First-principles data

compound, symmetry, system, theory, result, experiment
Be-Ta compound BeTa2, No. 140, -, PBEsol, lattice parameter along the a axis 5.994 Å; c 4.846 Å, "a = 6.01, c = 4.89 Å (C16)"
TiCoSi, P-62m, -, PBE, lattice parameter along the a axis 6.022 Å; c 3.713 Å, -
hafnium selenide HfSe2, No. 164, under -3% of biaxial strain in the (0001) plane, PBE+D3(BJ), lattice parameter along the a axis 3.604 Å; c 6.144 Å, "unstrained HfSe2 (1T, P-3m1): a = 3.76 Å (single crystal, 20 K, electron diffraction in EELS spectrometer)"
ordered In0.5Ga0.5As0.5P0.5, No. 156, -, PBE, lattice parameter along the a axis 4.131 Å; c 6.802 Å; crystal density 4.797 g/cc; average nearest-neighbour interatomic distance 2.467 Å; shortest interatomic distance 2.395 Å, -
Mg6As2BiSb, No. 42, "Ge incorporated on the As sublattice, 1 in 10", PBE, lattice parameter along the a axis 8.738 Å; b-axis length 9.402 Å; c 13.33 Å; average nearest-neighbor distance at the 6-coordinate dopant site 2.672 Å; per-atom volume change ΔV/V_0 -0.081 %, -
MoSeTe, Pm, "Sb substituting for Mo (next to 2 Mo, 2 Se and 4 Te), 12.5% Sb", PBE+D3(BJ), lattice parameter along the a axis 6.162 Å; b-axis length 3.382 Å; c 13.24 Å; average nearest-neighbor distance at the 8-coordinate dopant site 2.929 Å; per-atom volume change ΔV/V_0 2.734 %, -
ordered In0.5Ga0.5N, No. 166, -, PBE, lattice parameter along the a axis 3.177 Å; c 15.64 Å; crystal density 7.744 g/cc; average nearest-neighbour interatomic distance 2.217 Å; shortest interatomic distance 2.182 Å, -
ordered PtP1.75Sb0.25, No. 146, "Sn incorporated on the P sublattice (site 2 of 3), 14.3% Sn", PBEsol, lattice parameter along the a axis 8.338 Å; c 10.09 Å; average nearest-neighbor distance at the 4-coordinate dopant site 2.569 Å; per-atom volume change ΔV/V_0 5.532 %, -
scandium gallium aluminum oxide ScGa2AlO6, No. 146, -, PBE, lattice parameter along the a axis 5.081 Å; c 13.55 Å, -
Nb2CO, No. 189, "Hf incorporated on the Nb sublattice (next to 3 C and 3 O), 5.56% Hf", LDA, lattice parameter along the a axis 5.226 Å; c 5.826 Å; average nearest-neighbor distance at the 6-coordinate dopant site 2.192 Å; per-atom volume change ΔV/V_0 0.436 %, -
Ge3Si11, No. 8, -, r²SCAN, lattice parameter along the a axis 27.70 Å; b-axis length 3.882 Å; c 5.485 Å, -
NbPO5, No. 129, "As incorporated on the P sublattice, 1 in 4", PBEsol, lattice parameter along the a axis 6.505 Å; c 4.057 Å; average nearest-neighbor distance at the 4-coordinate dopant site 1.685 Å; per-atom volume change ΔV/V_0 1.800 %, -
SiGe2N4, P21/m, -, PBE, lattice parameter along the a axis 7.938 Å; b-axis length 3.045 Å; c 7.970 Å, -
VSiC2, No. 160, "Fe incorporated on the vanadium sublattice, 1 in 7", PBEsol, lattice parameter along the a axis 3.080 Å; c 15.79 Å; average nearest-neighbor distance at the 4-coordinate dopant site 1.939 Å; per-atom volume change ΔV/V_0 -0.695 %, -
cobalt copper silicide CoCuSi4, No. 166, -, PBE, lattice parameter along the a axis 3.881 Å; c 19.01 Å, -
Ag-Cd compound AgCd, No. 166, -, PBEsol, lattice parameter along the a axis 4.681 Å; c 5.753 Å; crystal density 10.05 g/cc; average nearest-neighbour interatomic distance 2.868 Å; mean nearest-neighbour (NN) distance of cadmium for a coordination number of 8 2.870 Å, -
Nb2CS2, -, "Sb incorporated on the Nb sublattice in a sheet, 1 in 14", LDA, lattice parameter along the a axis 3.248 Å; z_max − z_min of the atomic positions 5.688 Å; average nearest-neighbor distance at the 6-coordinate dopant site 2.454 Å; areal strain based on area per atom 1.636 %, -
zinc titanium oxide ZnTiO3, No. 33, "Al incorporated on the Ti sublattice, 1 in 8", PBE, lattice parameter along the a axis 5.290 Å; b-axis length 5.080 Å; c 7.617 Å; average nearest-neighbor distance at the 6-coordinate dopant site 1.953 Å; per-atom volume change ΔV/V_0 -1.945 %, -
gallium aluminum nitride Ga5AlN6, No. 156, "Si incorporated on the N sublattice (site 6 of 6), 16.7% Si", PBEsol, lattice parameter along the a axis 3.206 Å; c 16.70 Å; average nearest-neighbor distance at the 4-coordinate dopant site 2.370 Å; per-atom volume change ΔV/V_0 10.49 %, -
ordered PbS0.75Se0.25, No. 166, -, PBE, lattice parameter along the a axis 4.281 Å; c 41.95 Å; crystal density 7.510 g/cc; average nearest-neighbour interatomic distance 3.018 Å; shortest interatomic distance 3.007 Å, -
zirconium titanium nitride ZrTi2N3, No. 139, "Nb incorporated on the Ti sublattice, 1 in 10", PBE, lattice parameter along the a axis 3.115 Å; c 13.19 Å; average nearest-neighbor distance at the 6-coordinate dopant site 2.238 Å; per-atom volume change ΔV/V_0 0.638 %, -
TiMoP2, Imm2, "As substituting for P (next to 4 Mo and 2 Ti), 1 in 18", r²SCAN, lattice parameter along the a axis 3.209 Å; b-axis length 3.312 Å; c 11.17 Å; average nearest-neighbor distance at the 6-coordinate dopant site 2.544 Å; per-atom volume change ΔV/V_0 0.650 %, -
ordered InTe0.25Se0.625S0.125, No. 6, -, PBE+D3(BJ), lattice parameter along the a axis 9.639 Å; b-axis length 4.099 Å; c 12.67 Å; crystal density 5.445 g/cc; average nearest-neighbour interatomic distance 2.665 Å; interaxial angle β in the conventional cell 102.7 °, -
bismuth scandium telluride BiScTe3, No. 8, -, PBE+D3(BJ), lattice parameter along the a axis 7.283 Å; b-axis length 4.208 Å; c 10.38 Å; crystal density 6.837 g/cc; average nearest-neighbour interatomic distance 2.948 Å; mean nearest-neighbour (NN) distance of bismuth for a coordination number of 6 3.156 Å, -